First-principles data

r2SCAN gives Sr2NiNpS5 in Cmc2_1, orthorhombic a calculated direct gap E_g^dir of 0.54 eV and a calculated E_gap with SO coupling of 0.55 eV.
HSE06 predicts that Ce2(CN2)NCl in Cmmm, orthorhombic has a calculated direct gap E_g^dir of 2.16 eV.
HSE06 gives Mn5SnO8 in P1, triclinic a calculated direct gap E_g^dir of 1.12 eV and a calculated E_gap with SO coupling of 1.12 eV.
r2SCAN predicts that BaZn2As2 in P-3m1, trigonal has a calculated direct gap E_g^dir of 0.61 eV.
r2SCAN+rVV10 gives SrEr2Se4 in Pnma, orthorhombic (remark: 4f levels left out) a calculated direct gap E_g^dir of 1.75 eV.
HSE06 gives Mn(PO4)F in P21/c a calculated direct gap E_g^dir of 2.38 eV.
HSE06 predicts that Li2Mg3GeSi in R3m, rhombohedral has a calculated direct gap E_g^dir of 1.13 eV and a calculated E_gap with SO coupling of 0.34 eV.
r2SCAN gives LiPO3 (lithium metaphosphate) in P2_1/c, monoclinic a calculated direct gap E_g^dir of 6.45 eV.
HSE06 predicts that Rb2PdWS4 in Fddd has a calculated direct gap E_g^dir of 2.00 eV, a calculated E_gap with SO coupling of 1.66 eV and a calculated lowest direct energy gap with spin–orbit effects of 1.97 eV.
HSE06 predicts that BaPr2NiO5 in Immm, orthorhombic (remark: 4f levels left out) has a calculated direct gap E_g^dir of 3.67 eV.
HSE06 predicts that Sr2TmBiO6 in R-3, rhombohedral (remark: 4f levels left out) has a calculated direct gap E_g^dir of 4.04 eV, a calculated E_gap with SO coupling of 3.84 eV and a calculated lowest direct energy gap with spin–orbit effects of 4.06 eV.
r2SCAN+rVV10 gives RbSnCl3 (rubidium tin trichloride) in Pnma, orthorhombic a calculated direct gap E_g^dir of 3.58 eV and a calculated E_gap with SO coupling of 3.39 eV.
HSE06 predicts that C10H16Cl4CuN2 in P1, triclinic has a calculated direct gap E_g^dir of 3.05 eV.
HSE06 predicts that TaNb2Se4S2 in Cm, monoclinic has a calculated direct gap E_g^dir of 0.39 eV.
In the lab, Gd2MoO6 (C2/c) shows a band gap of 3.28 eV (powder, absorption edge from reflection spectrum). HSE06 gives monoclinic Gd2MoO6 a calculated direct gap E_g^dir of 3.46 eV.
HSE06 gives CeEuAgTe2Se in Cmcm, orthorhombic a calculated direct gap E_g^dir of 1.57 eV.
r2SCAN+rVV10 gives IrH7F12 in C2/m, monoclinic a calculated direct gap E_g^dir of 0.56 eV and a calculated E_gap with SO coupling of 0.50 eV.
HSE06 gives CsKCo2Cl8 in P-1, triclinic a calculated direct gap E_g^dir of 2.57 eV.
HSE06 predicts that TlSn2MoF8 in P-1, triclinic has a calculated direct gap E_g^dir of 2.81 eV.
Measurements on Li2ZnGeS4 (Pc) find a band gap of 3.49 eV (β, monoclinic). HSE06 predicts that Li2ZnGeS4 in Pc, monoclinic has a calculated direct gap E_g^dir of 4.02 eV and a calculated E_gap with SO coupling of 3.88 eV.
HSE06 predicts that CaIn2I2Br2 in C2/m, monoclinic has a calculated direct gap E_g^dir of 3.50 eV, a calculated E_gap with SO coupling of 3.18 eV and a calculated lowest direct energy gap with spin–orbit effects of 3.40 eV.
In the lab, YCuTe2 (low-temperature trigonal, P-3m1) shows a band gap of 0.6 eV (ceramic). HSE06 gives YCuTe2 in P-42_1m, tetragonal a calculated direct gap E_g^dir of 1.41 eV, a calculated E_gap with SO coupling of 1.13 eV and a calculated lowest direct energy gap with spin–orbit effects of 1.13 eV.
HSE06 predicts that K2PtO2 in Cmc2_1, orthorhombic has a calculated direct gap E_g^dir of 3.63 eV, a calculated E_gap with SO coupling of 3.50 eV and a calculated lowest direct energy gap with spin–orbit effects of 3.62 eV.
HSE06 gives PbCd2UO6 in R-3, rhombohedral a calculated direct gap E_g^dir of 3.11 eV, a calculated E_gap with SO coupling of 2.85 eV and a calculated lowest direct energy gap with spin–orbit effects of 2.94 eV.